DFT results

trigonal LaYO<sub>3</sub> (space group P-3m1, #164), (11-20) surface plane, 3.8 Å thick film | DFT (PBE) | CBM depth below vacuum: 0.83 eV
Mg3ZnO4 (space group R-3m), (11-20) surface, 7.5 Å film | DFT-LDA | CBM depth below vacuum: 3.70 eV
rhombohedral MoSeTe (space group R3m, #160), isolated sheet, 1 monolayer | DFT-LDA (remark: doubtful) | CBM depth below vacuum: 4.40 eV
Bi<sub>4</sub>Sb<sub>2</sub>Te<sub>9</sub>, neutral Bi-on-Sb antisite (BiSb) in a sheet, simulation box of 30 atoms | DFT-LDA | CBM depth below vacuum: 4.74 eV
MgCdSe2 (space group P3m1), (11-20) surface, 8.5 Å film | DFT-LDA | CBM depth below vacuum: 4.19 eV
InGaN2 (space group Pmc21), (010) surface, 11.8 Å film | DFT (PBEsol) | CBM depth below vacuum: 4.70 eV
tetragonal Si<sub>5</sub>C (space group I-4m2, #119), (100) surface plane, 7.1 Å film with H-terminated surfaces | DFT (PBE) | CBM depth below vacuum: 3.81 eV
hexagonal Mg<sub>2</sub>PCl (space group P-6m2, #187), (11-20) surface plane, 9.0 Å thick film | DFT (PBE) | CBM depth below vacuum: 3.20 eV
trigonal GaAlSb<sub>2</sub> (space group P3m1, #156), (11-20) surface plane, 11.0 Å thick film | DFT (PBE) | CBM depth below vacuum: 3.89 eV
Sb<sub>2</sub>Se<sub>3</sub>, isolated sheet | DFT (PBEsol) | CBM depth below vacuum: 4.45 eV
1T-HfS2 (space group P-3m1), sheet, 4 layers | optB88-vdW | CBM depth below vacuum: 5.44 eV
monoclinic Al<sub>4</sub>P<sub>2</sub>AsSb (space group Cm, #8), (010) surface plane, 8.1 Å thick film | DFT (PBE) | CBM depth below vacuum: 4.22 eV
WTiO4 (space group P2/c), (001) surface, 9.8 Å film | DFT (PBE) | CBM depth below vacuum: 4.75 eV
GaSb, film with its surfaces parallel to the (10-10) planes, approx. thickness 11 Å, As instead of the outermost Sb | DFT (PBEsol) | CBM depth below vacuum: 4.24 eV
cubic SnS<sub>2</sub> (space group Fd-3m, #227), (001) surface plane, 7.9 Å thick film | PW91 | CBM depth below vacuum: 5.06 eV [experimental value: SnS2 (2H polytype, hexagonal layered, P-3m1): electron affinity = 4.16 eV (single crystal, (001) face, 300 K, IPES and XPS secondary electron cut-off)]
SnPbSTe (space group R3m), (11-20) surface, 11.0 Å film | r2SCAN meta-GGA | CBM depth below vacuum: 3.85 eV